Simulation summary

We ran BEEF-vdW on B19 TiPd (space group Pmma) (+1.2% biaxial strain in the (100) plane) and found that its mean atomic volume is 16.1 A^3/atom. When unstrained TiPd (Pm-3m) is measured, the volume is 16.08 Å³/atom (diffraction).

When YFeSi (space group #129) is calculated with optB88-vdW, the theoretical band gap Eg is 0.00 eV.

We ran PET-OMat-S (machine-learned potential) on Cs2MoCl4Br2 (space group #139) (remark: without LO-TO splitting) and found that its highest phonon wavenumber at q = 0 (without LO–TO splitting) is 296 cm-1.

We ran PBEsol on Sn6SSe4Te (space group #156) and found that its lowest optical-branch frequency at the BZ center (negative for an imaginary mode) is 27.91 cm-1.

We ran PET-OMat-S (machine-learned potential) on Ti6HfV2In3 (space group Cmmm) (remark: without LO-TO splitting) and found that its highest phonon wavenumber at q = 0 (without LO–TO splitting) is 240 cm-1.

When YLaInSn (space group #216) is calculated with r2SCAN (remark: without LO-TO splitting), the highest phonon wavenumber at q = 0 (without LO–TO splitting) is 117 cm-1.

When Y6Co4NiPd (space group #139) is calculated with PBEsol (remark: without LO-TO splitting), the highest phonon wavenumber at q = 0 (without LO–TO splitting) is 201 cm-1.

When gallium(II) sulfide (space group #166) is calculated with PET-OMat-S+D3(BJ) (machine-learned potential), the mean atomic volume is 21.5 A^3/atom. In the lab, GaS (P63/mmc) shows a volume of 21.57 Å³/atom (diffraction).

We ran r²SCAN+rVV10 on CrAu5 (space group Cmmm) (-1.5% biaxial strain in the (001) plane) and found that its DOS within ~0.4 eV of EF is 0.317 states/eV per atom and its highest spin magnetic moment among all atomic sites is 3.938 μ_B.

When Ba2ZnF6 (space group #164) (-0.75% uniaxial deformation along [0001]) is calculated with HSE06, the theoretical minimum direct energy gap is 8.361 eV.

We ran HSE06 on LiFeF6 (space group #148) (in the unit cell of LiOsF6) and found that its total magnetic moment per atom is 0.38 μ_B/atom.

When In2Al4Sb3As3 (space group #156) is calculated with r2SCAN (remark: doubtful: the gap is so narrow that the bands may be crossed or inverted), the theoretical band gap Eg is 0.13 eV.

When Ca5Au2O8 (space group #139) is calculated with AM05, the direction-averaged hole mass mh (harmonic mean) is 1.556 m_e.

We ran PBEsol on TbRu2B2 (space group #139) (-0.5% uniaxial deformation along [110]) and found that its lattice parameter a is 3.872 Å, its c is 9.211 Å, its mass density is 9.205 g/cc, its nearest-neighbor distance averaged over all atoms is 2.293 Å, its minimum first-shell coordination distance d_min of Tb is 3.008 Å and its longest Tb–neighbour distance in the first coordination sphere is 3.153 Å.

When ordered Ga0.75Al0.25N (space group #8) is calculated with HSE06, the mean atomic volume is 11.8 A^3/atom.

When WV2C2 (space group R-3m) is calculated with HSE06, the mean atomic volume is 10.5 A^3/atom.

When Sn4Si3C (space group #156) is calculated with r2SCAN (remark: without LO-TO splitting), the highest phonon wavenumber at q = 0 (without LO–TO splitting) is 543 cm-1.

We ran PET-OMAD-S (machine-learned potential) on Mg2Be2SSe3 (space group P3m1) and found that its bulk modulus K is 60 GPa.

We ran PBEsol on MgHg2TeSSe (space group #4) and found that its lowest optical-branch frequency at the BZ center (negative for an imaginary mode) is 22.63 cm-1.

When YScAl2N4 (space group #12) ((010) plane strained biaxially by +1.2%) is calculated with PBEsol, the static dielectric constant is 38.6.

When CoPdSn4 (space group #123) is calculated with HSE06, the mean atomic volume is 20.7 A^3/atom.

We ran AK13 on KO2Cl (space group Cmcm) and found that its direction-averaged optical dielectric constant is 2.236 and its directionally averaged long-wavelength refractive index is 1.495.

When Nb2TiMo (space group F-43m) is calculated with HSE06, the DOS within ~0.2 eV of EF is 1.158 states/eV per atom and the mean Fermi velocity ⟨vF⟩ is 5.885 10⁵ m/s.

We ran LDA on NbSn3S8 (space group #164) (at 2 GPa) (remark: without LO-TO splitting) and found that its highest phonon wavenumber at q = 0 (without LO–TO splitting) is 347 cm-1.